Calculated properties

VRb4S4 (P-43m), +2% isotropic strain within the (110) plane by MACE-MPA-0 (machine-learned potential) -> energy difference ΔE with respect to the unstrained lattice 1.201 meV atom⁻¹, avg. in-plane stress (+ = tension) 0.297 GPa
NbOBrI, sheet by PBEsol -> a-axis lattice constant 3.860 Å, lattice parameter b 7.274 Å, mean nearest-neighbour (NN) spacing 2.286 Å, thickness t measured between outermost atomic centres 4.176 Å, shortest I–X distance (X in the first shell) 2.859 Å, largest I–ligand distance in the first coordination shell 2.859 Å
Pb3Be3S2Se4 (P4mm) by r2SCAN -> V/N 23.5 Å^3/atom
Mo2NbCoO10 (P4mm) by optB88-vdW (remark: doubtful: the gap is so narrow that the bands may be inverted) -> directional harmonic mean hole mass ⟨1/m_h*⟩⁻¹ 1.695 m_0
ThCr2Si2-type Co2LaSi2 by PBE -> calculated density 6.445 g/cc, mean nearest-neighbour (NN) spacing 2.464 Å, a-axis lattice constant 3.975 Å, lattice constant c 10.20 Å, ⟨d_NN⟩ (Si site, 4-fold coordination) 2.294 Å [observed: a = 4.018, c = 10.08 Å (diffraction)]
AlCu2Hf (P4mm) by PBE -> E_f -0.20 eV atom⁻¹
Ti2AlSn (P63/mmc) by PET-OMat-S (machine-learned potential) -> softest optical mode frequency at q = 0 (negative if unstable) 34.82 cm-1
ordered Na0.5Li0.5IrO2 (P2/m), (010)-plane biaxial strain: +2.4%, cell clamped out of plane by SevenNet-0 (machine-learned potential) -> energy difference ΔE with respect to the unstrained lattice 7.404 meV atom⁻¹, avg. in-plane stress (+ = tension) 4.305 GPa